DFT results

Q: What does PBEsol give for Ru₂CoNiSi₈ (space group Cm) (+2% axial strain in the [010] direction)?
A: The lattice parameter a is 12.41 angstrom, the length of lattice vector b is 3.839 angstrom, the c is 6.917 angstrom, the theoretical density is 5.512 g/cm³, the mean nearest-neighbour (NN) spacing is 2.314 angstrom and the minimum distance from Si to its nearest neighbors is 2.255 angstrom.

Q: What does PBEsol give for Au3CuNi2Sn2 (space group Amm2)?
A: The lattice parameter a is 4.093 angstrom, the length of lattice vector b is 5.665 angstrom, the c is 11.22 angstrom, the theoretical density is 12.88 g/cm³, the mean nearest-neighbour (NN) spacing is 2.596 angstrom and the minimum distance from Sn to its nearest neighbors is 2.609 angstrom.

Task: estimate the PBEsol result for Ag₅CuSn₂ (space group Pm) (+0.5% axial strain in the [100] direction).
Answer: lattice parameter a 5.072 angstrom, length of lattice vector b 4.697 angstrom, c 5.882 angstrom, theoretical density 9.959 g/cm³, mean nearest-neighbour (NN) spacing 2.852 angstrom and minimum distance from Sn to its nearest neighbors 2.830 angstrom

Q: What does PBEsol give for lanthanum scandate (space group P3m1)?
A: The lattice parameter a is 3.679 angstrom, the c is 5.780 angstrom, the theoretical density is 5.681 g/cm³, the mean nearest-neighbour (NN) spacing is 2.180 angstrom, the minimum distance from La to its nearest neighbors is 2.333 angstrom and the largest La–ligand distance in the first coordination shell is 2.733 angstrom.
Experiment gives LaScO3 (perovskite, Pnma) a density of 5.786 g/cm³ (from unit-cell volume).

Task: estimate the r²SCAN result for YLuTa₂O₈ (space group P2).
Answer: lattice parameter a 5.094 angstrom, length of lattice vector b 5.445 angstrom, c 5.281 angstrom, theoretical density 8.597 g/cm³, mean nearest-neighbour (NN) spacing 1.975 angstrom and conventional-cell β 96.30 deg

Task: estimate the PBE+D3(BJ) result for Bi₄S₃Te₃ (space group R3m).
Answer: lattice parameter a 4.187 angstrom, c 57.64 angstrom, theoretical density 7.484 g/cm³ and mean nearest-neighbour (NN) spacing 2.953 angstrom

Q: What does PBEsol give for TiMn3O6 (space group R3)?
A: The lattice parameter a is 4.984 angstrom, the c is 14.00 angstrom, the theoretical density is 5.106 g/cm³ and the mean nearest-neighbour (NN) spacing is 1.917 angstrom.

Q: What does PBE give for TbCr₆Ge₆ (space group P6/mmm)?
A: The lattice parameter a is 5.110 angstrom and the c is 8.321 angstrom.

Q: What does PBE give for a freestanding sheet of WMoO₆?
A: The lattice parameter a is 3.724 angstrom, the length of lattice vector b is 3.852 angstrom, the mean nearest-neighbour (NN) spacing is 1.786 angstrom, the vertical distance between the top and bottom atoms is 6.439 angstrom, the minimum distance from O to its nearest neighbors is 1.679 angstrom and the largest O–ligand distance in the first coordination shell is 2.042 angstrom.

Task: estimate the PBE result for hexagonal perovskite cesium magnesium trichloride (-2.4% (0001) biaxial strain).
Answer: lattice parameter a 7.268 angstrom, c 6.284 angstrom, theoretical density 3.045 g/cm³, mean nearest-neighbour (NN) spacing 2.739 angstrom, minimum distance from Cs to its nearest neighbors 3.637 angstrom and largest Cs–ligand distance in the first coordination shell 3.855 angstrom
When unstrained CsMgCl3 (P63/mmc) is measured, a = 7.26, c = 6.18 Å (single crystal, single-crystal X-ray diffraction). When unstrained CsMgCl3 (hexagonal, CsNiCl3 type, P63/mmc) is measured, the density is 3.09 g/cm³ (single crystal, X-ray density).

Task: estimate the PBE+U result for RbNiNb2O7 (space group Pmc21).
Answer: lattice parameter a 10.96 angstrom, length of lattice vector b 5.261 angstrom and c 5.419 angstrom

Task: estimate the r²SCAN result for GaAlP₂ (space group P4̄m2).
Answer: lattice parameter a 3.867 angstrom, c 5.463 angstrom, theoretical density 3.226 g/cm³ and mean nearest-neighbour (NN) spacing 2.367 angstrom